Computed values

We ran DFT (PBEsol) on Zr2GaB (R-3m) and found that its energy of formation is -0.51 eV per atom. When guanajuatite (Bi2Se3) (-1.5% uniaxial strain along [010]) is calculated with DFT (r2SCAN), the calculated smallest direct gap is 1.311 eV. In the lab, unstrained Bi2Se3 (rhombohedral, R-3m) shows a band gap of 0.3 eV (single crystal). We ran BLYP on TiTaRh5Pt (Pmm2) and found that its calculated band gap is 0.00 eV. When MgMnCu2N (P4/mmm) is calculated with TM, the net moment is 0.00 μB per atom. We ran r²SCAN+rVV10 on PtSeBr (C2/m) and found that its mean electron mass is 0.47 electron masses. When Au2ZnO4 (I41/a) is calculated with HSE06@PBE, the calculated band gap is 2.57 eV. When CrB-type YGe is calculated with DFT (PBEsol), the bulk modulus is 87 GPa. When PbTa2O6 (Pmma) is calculated with hybrid DFT (HSE06), the calculated band gap is 3.69 eV. We ran PBE0 on MgCd2HgS4 (P3m1, trigonal) and found that its calculated band gap is 2.47 eV. When C4H9NO4Se (Pc, monoclinic) is calculated with DFT-LDA, the hole mass (harmonic mean over directions) is 2.308 m_e. We ran WC on PtN2 (Pa-3, cubic) and found that its calculated band gap is 1.69 eV. When TiCo3Al2 (P4/mmm, tetragonal) is calculated with DFT (PBEsol), the net moment is 0.07 μB per atom. We ran hybrid DFT (HSE06) on SbSO (I4/mmm, tetragonal) (at 6 GPa) and found that its volume is 16.2 Å³ per atom. We ran CHGNet 0.3.0 (machine-learned potential) on LaCuGe (P-6m2, hexagonal) and found that its volume is 22.2 Å³ per atom. When Pr2ZrO2 (I4/mmm) is calculated with DFT (PBEsol), the bulk modulus is 48 GPa. When Pb4Sb6S13 (P1, triclinic) (at 1 GPa) is calculated with r²SCAN+rVV10+SOC, the calculated band gap is 1.06 eV. When MnFeCo6 (Pmmm, orthorhombic) is calculated with DFT (PBEsol) (remark: doubtful), the net moment is 0.98 μB per atom. We ran rVV10 on C12Cl8AuN5O3 (C2, monoclinic) and found that its volume is 17.8 Å³ per atom. We ran HISS on CSe2 (P4_2/mnm, tetragonal) and found that its calculated smallest direct gap is 3.473 eV. When SrCuMnGe2 (I-4m2) (+3% uniaxial strain along [001], other dimensions held) is calculated with HSEsol (remark: doubtful), the energy relative to the unstrained cell is 6.335 meV/atom and the uniaxial stress, positive in tension is 3.341 GPa. When AuLi4 (I4/m, tetragonal) is calculated with DFT (PBEsol), the density of states within about 0.2 eV of the Fermi level is 0.360 states/eV per atom, the shear modulus (Hill average) is 12.91 GPa, the Young's modulus (Hill average) is 33.97 GPa, the elastic constant C11 is 44.98 GPa, the elastic constant C12 is 21.75 GPa and the elastic constant C13 is 24.19 GPa. We ran hybrid DFT (HSE06) on MnCoPt6Ni (Fmm2, orthorhombic) and found that its density of states within about 0.2 eV of the Fermi level is 0.334 states/eV per atom, its spin polarisation near the Fermi level is -6.52 % and its largest spin moment on one atom is 4.141 μB. When TlAlPo2 (I4/mcm, tetragonal) (+4.5% biaxial strain in the (001) plane, other dimensions held) is calculated with hybrid DFT (HSE06), the calculated band gap is 0.67 eV. We ran DD-r²SCANH on Rb2O (Pnma) and found that its calculated smallest direct gap is 4.478 eV. When C8H12O4 (P-1, triclinic) (at 2 GPa) is calculated with rVV10 (remark: without LO-TO splitting), the top optical phonon is 3459 cm⁻¹. When SiO2 (P6_322, hexagonal) (-0.8% uniaxial strain along [11-20]) is calculated with Vashishta (force field) (remark: doubtful: this method may have relaxed the cell to another structure than the given one), the volume is 14.6 Å³ per atom. In the lab, unstrained SiO2 (P3121) shows a volume of 12.58 Å³/atom (diffraction). We ran DFT (PBEsol) on SnGe3Si10 (R3m) and found that its volume is 21.4 Å³ per atom. When C4H20B4Cl2N2O6 (P-1, triclinic) is calculated with HSE06+D3, the volume is 9.4 Å³ per atom. We ran HSEsol on Nb10W (C2/m, monoclinic) and found that its calculated band gap is 0.00 eV. We ran DFT (r2SCAN) on A15 V3Au and found that its volume is 14.2 Å³ per atom. In the lab, V3Au (Pm-3m) shows a volume of 15.57 Å³/atom (diffraction). When HgAt (Fm-3m, cubic) is calculated with DFT-LDA, the density of states within about 0.2 eV of the Fermi level is 0.655 states/eV per atom and the mean Fermi velocity is 6.670 10⁵ m/s. When PbHgTe2 (C2/m, monoclinic) (R-3m order) is calculated with DFT (PBEsol), the density of states within about 0.4 eV of the Fermi level is 0.360 states/eV per atom and the energy relative to the C2/m order is 0.926 meV/atom.